Simulation summary

At the PBE level, BaSi2 in P6/mmm shows a density of states within about 0.2 eV of the Fermi energy of 0.639 states/eV per atom, a shear modulus (VRH average) of 19.18 GPa, an E_Hill of 50.73 GPa, a C11 of 62.93 GPa, a C12 of 49.60 GPa and a C13 of 28.40 GPa.
At the LAK level, Ta2Nb3C2N3 in Amm2 shows a density of states within about 0.2 eV of the Fermi energy of 0.492 states/eV per atom.
At the r²SCAN level, Cs₄Si₃Te₃ in Fmm2, #42 shows a density of states within about 0.2 eV of the Fermi energy of 0.300 states/eV per atom.
According to r²SCAN, PtNi₃Si₄ in R3, #146 has a density of states within about 0.2 eV of the Fermi energy of 0.357 states/eV per atom.
At the rSCAN level, rock salt bismuth monoselenide (external pressure of 2 GPa) shows a density of states within about 0.2 eV of the Fermi energy of 0.729 states/eV per atom and a mean carrier speed at the Fermi energy of 10.28 10⁵ m/s.
According to optB88-vdW, PbSi₃C₃Sn in P3m1, #156 (biaxial ε_∥ = -1.6%, (0001) plane) (remark: doubtful: the k-mesh, or the interpolation on it, may be too coarse) has a density of states within about 0.2 eV of the Fermi energy of 0.187 states/eV per atom.
At the LDA level, B2 nickel monoaluminide in Pm3̄m, #221 shows a density of states within about 0.2 eV of the Fermi energy of 0.394 states/eV per atom, a mean carrier speed at the Fermi energy of 7.612 10⁵ m/s, a shear modulus (VRH average) of 83.23 GPa, an E_Hill of 216.4 GPa, a C11 of 234.1 GPa and a C12 of 153.2 GPa. In the lab, it shows a shear modulus of 70 GPa (single crystal, aggregate average of measured single-crystal constants), a Young's modulus of 206 GPa (B2), a C11 of 212 GPa and a C12 of 137 GPa.
At the LDA level, Ba2TiVS6 in P-3m1 (remark: doubtful) shows a density of states within about 0.2 eV of the Fermi energy of 0.354 states/eV per atom.